DFT results

| formula | space group | system | observed | method | result |
|---|---|---|---|---|---|
| AlHO₂ | - | sheet | - | DFT-PBE | VBM depth below vacuum 5.76 eV |
| ZrTiSnS₆ | - | sheet | - | DFT-PBEsol | VBM depth below vacuum 6.35 eV |
| CaCu5-type LaCo₅ | - | +1.5% biaxial strain parallel to (0001) | unstrained LaCo5 (P6/mmm): a = 5.11, c = 3.97 Å, density 8.03 g/cm³ (X-ray density) | DFT-PBE | a-axis lattice constant 5.111 Å; lattice constant c 3.896 Å; ρ 8.168 g/cm^3; ⟨dNN⟩ 2.528 Å; shortest Co–neighbor distance in the first coordination shell 2.444 Å; longest center-to-vertex distance in the Co coordination polyhedron 2.556 Å |
| AgGaSeS | I2₁2₁2₁, No. 24 | - | - | DFT (LDA) | mh* (harmonic average over directions) 0.197 m0 |
| FeCoP | Amm2, No. 38 | - | - | MACE-MPA-0 (machine-learned potential) | compression modulus 198 GPa |
| BaTiO3 | Amm2 | -4.5% biaxial strain in the (010) plane | unstrained BaTiO3 (P4mm): electronic permittivity 5.4; unstrained BaTiO3 (orthorhombic, Amm2): refractive index 2.395 (at 589 nm, least principal value) | DFT-PBEsol | average ε∞ 5.858; directionally averaged long-wavelength refractive index 2.420 |
| Mg3ZnS2Se2 | I4/mmm | +2.25% uniaxial strain along [100], other dimensions held | - | DFT-PBEsol | calculated band gap Eg 0.21 eV |
| ZrTiS₂Se₂ | - | sheet, +1% uniaxial strain along the shortest lattice vector | - | DFT-PBE | VBM depth below vacuum 5.53 eV |
| Cd₂SSe | P3m1, No. 156 | +1% uniaxial deformation along [0001] | - | revTPSS | V/N 27.5 Å^3/atom |
| Al₂Sc₂InGa₂N₇ | Imm2, No. 44 | - | - | PET-OMAD-S (machine-learned potential) | V/N 10.2 Å^3/atom |
| Al₃NP₂ | C222, No. 21 | [100] axis strained by +2%, remaining dimensions unchanged | - | MACE-MPA-0 (machine-learned potential) | elastic strain energy 2.690 meV atom⁻¹; σ_uniaxial (tensile > 0) 2.586 GPa |
| GeBi₄Te₇ | P3̄m1, No. 164 | +2% biaxial strain parallel to (0001) | unstrained GeBi4Te7 (P-3m1): band gap 0.21 eV (powder, temperature dependence of resistivity in the intrinsic region) | rev-vdW-DF2 | calculated lowest direct bandgap 0.287 eV |
| TaMn₂ | P6₃/mmc, No. 194 | - | volume 13.26 Å³/atom (diffraction) | DFT-PBEsol | V/N 12.7 Å^3/atom |
| NaLi2CuO2 | I4mm | - | - | GW (G0W0 from PBE) | calculated band gap Eg 4.16 eV |
| In₂Ga₃AlAs₆ | P3m1, No. 156 | -0.5% biaxial strain parallel to (0001) | - | DFT-PBEsol | elastic strain energy 0.584 meV atom⁻¹; avg. in-plane stress (+ = tension) -0.694 GPa |
| Au₄VO₄ | I4̄, No. 82 | with the lattice vectors of Ag₄VO₄ | - | DFT (LDA) | calculated band gap Eg 0.00 eV |
| CoNiCu | I4mm, No. 107 | +1% biaxial strain parallel to (100) | - | DFT-PBEsol | electronic density of states near the Fermi level (within about 0.2 eV) 0.894 states/eV per atom; mean carrier speed at the Fermi energy 3.164 10⁵ m/s; DOS spin polarization near EF -64.76 %; largest atomic spin magnetic moment 1.642 Bohr magnetons; elastic strain energy 2.529 meV atom⁻¹; avg. in-plane stress (+ = tension) 3.856 GPa |
| YCo₄B | P6/mmm, No. 191 | - | - | DFT (LDA) | calculated band gap Eg 0.00 eV |
| rock-salt PbS | - | - | hole mass 0.1 m_e (halite, density-of-states) | DFT-PBE | mh* (harmonic average over directions) 0.138 m0 |
| HfPtS2Se2 | Pm | -3% uniaxial strain along [010] | - | SevenNet-0+D3(BJ) (machine-learned potential) | V/N 20.3 Å^3/atom |
| CoCu | C2/m, No. 12 | [100] axis strained by +1.6%, remaining dimensions unchanged | - | DFT-PBE | net magnetization 0.80 μB per atom |
| monoclinic GaAlO₃ | - | -1% biaxial strain parallel to (001) | GaAlO3 (alloy, R-3c): band gap 6.45 eV (film, XPS energy-loss onset) | vdW-DF2 | calculated lowest direct bandgap 3.866 eV |
| W₂S₃Se | - | sheet | - | DFT-HSE06 | calculated lowest direct bandgap 2.227 eV |
| MoNbN₂ | I4₁/amd, No. 141 | - | - | DFT-PBE | electronic density of states near the Fermi level (within about 0.2 eV) 0.597 states/eV per atom |
| ZrTi4N5 | Immm | +2% biaxial strain in the (001) plane, other dimensions held | - | GFN1-xTB (tight binding) | elastic strain energy 13.58 meV atom⁻¹; avg. in-plane stress (+ = tension) 9.889 GPa |
| Eu₄Rh₇Pb₆ | Im3̄m, No. 229 | - | - | PBE+U | largest atomic spin magnetic moment 6.720 Bohr magnetons |
| cubic Mg₂Sn | - | - | volume 25.73 Å³/atom (diffraction) | vdW-DF-cx | V/N 26.2 Å^3/atom |
| Ag2CO3 | P21/m | +4.5% biaxial strain in the (100) plane, other dimensions held | unstrained Ag2CO3 (monoclinic, P21/m): band gap 2.5 eV | HSE06@PBE | calculated band gap Eg 1.96 eV |
| Mn2Mo2O7 | Fdd2 | - | - | PBE+U | ΔEf -2.02 eV atom⁻¹ |
| ZnCdGa4O8 | F-43m | - | - | GFN1-xTB (tight binding) | V/N 11.9 Å^3/atom |
| Sn₇Si₅ | C2, No. 5 | - | - | PET-MAD-S 1.6 (machine-learned potential) | modulus of rigidity (Hill average) 29.57 GPa; modulus of elasticity (Hill average) 75.05 GPa; polycrystalline Poisson's ratio ν (Hill average) 0.269; estimated Vickers hardness (empirical correlation) 4.465 GPa; speed of sound (longitudinal, polycrystalline) 4.445 km/s; polycrystalline transverse sound velocity 2.498 km/s |
| matlockite PbFCl | - | under 4 GPa | - | DFT-PBEsol | electron effective mass m* 0.39 m0 |